Computed values

crystal, symmetry, system, experimental value, functional, remark, result
intermetallic TaWCu₂, Fm3̄m, -, -, PET-MAD-S 1.6 (machine-learned potential), doubtful: the cell is unstable against strain in DFT, elastic stiffness c11 106.4 GPa; elastic stiffness c12 228.6 GPa; elastic stiffness c44 87.60 GPa
GaSbBP3, P3m1, -, -, PBEsol, doubtful: the cell is unstable against strain in DFT, elastic stiffness c11 99.45 GPa; elastic stiffness c12 15.99 GPa; elastic stiffness c13 21.16 GPa; elastic stiffness c33 70.92 GPa; elastic stiffness c44 -16.24 GPa
NiRu2Al, F-43m, -, -, PET-OMat-S (machine-learned potential), doubtful: the cell is unstable against strain in DFT, elastic stiffness c11 128.8 GPa; elastic stiffness c12 246.8 GPa; elastic stiffness c44 87.30 GPa
RuNbN2, P-3m1, -, -, PET-MAD-S 1.6 (machine-learned potential), -, elastic stiffness c11 -76.81 GPa; elastic stiffness c12 476.7 GPa; elastic stiffness c13 89.62 GPa; elastic stiffness c33 427.3 GPa; elastic stiffness c44 -29040 GPa
NaNCO, R3m, -1.2% (0001) biaxial strain, -, PBEsol, -, elastic stiffness c11 37.62 GPa; elastic stiffness c12 14.83 GPa; elastic stiffness c13 22.11 GPa; elastic stiffness c33 97.78 GPa; elastic stiffness c44 -0.43 GPa
intermetallic TiTaCu₂, P6̄m2, -, -, EAM (force field), -, elastic stiffness c11 99.30 GPa; elastic stiffness c12 173.6 GPa; elastic stiffness c13 55.13 GPa; elastic stiffness c33 205.8 GPa; elastic stiffness c44 31.77 GPa
intermetallic LaZn, Pm3̄m, -, -, PET-OMAD-S (machine-learned potential), -, elastic stiffness c11 45.09 GPa; elastic stiffness c12 53.06 GPa; elastic stiffness c44 29.65 GPa
rhombohedral LaAlO₃, -, -, "C11 337 GPa (Brillouin scattering and ultrasound), C12 151 GPa (Brillouin scattering and ultrasound), C13 93 GPa (Brillouin scattering and ultrasound), C33 411 GPa (Brillouin scattering and ultrasound), C44 121 GPa (Brillouin scattering and ultrasound)", PBEsol, doubtful: the cell is unstable against strain in DFT, elastic stiffness c11 263.7 GPa; elastic stiffness c12 221.5 GPa; elastic stiffness c13 97.12 GPa; elastic stiffness c33 407.6 GPa; elastic stiffness c44 87.74 GPa
WMoSi (tungsten molybdenum silicide), F4̄3m, -, -, PET-OMat-S (machine-learned potential), -, elastic stiffness c11 161.5 GPa; elastic stiffness c12 171.6 GPa; elastic stiffness c44 27.37 GPa
CaMo₂As₂ (calcium molybdenum arsenide), I4/mmm, -, -, PBEsol, doubtful: the cell is unstable against strain in DFT, elastic stiffness c11 88.86 GPa; elastic stiffness c12 147.2 GPa; elastic stiffness c13 74.69 GPa; elastic stiffness c33 108.3 GPa; elastic stiffness c44 -10.04 GPa
InBSbP, P3m1, -, -, PET-OMAD-S (machine-learned potential), doubtful: the cell is unstable against strain in DFT, elastic stiffness c11 166.5 GPa; elastic stiffness c12 62.85 GPa; elastic stiffness c13 21.81 GPa; elastic stiffness c33 79.42 GPa; elastic stiffness c44 -34.71 GPa
YTaO₄ (yttrium tantalum oxide), I4̄m2, -, -, PBEsol, doubtful: the cell is unstable against strain in DFT, elastic stiffness c11 348.3 GPa; elastic stiffness c12 95.85 GPa; elastic stiffness c13 124.1 GPa; elastic stiffness c33 201.2 GPa; elastic stiffness c44 -239.1 GPa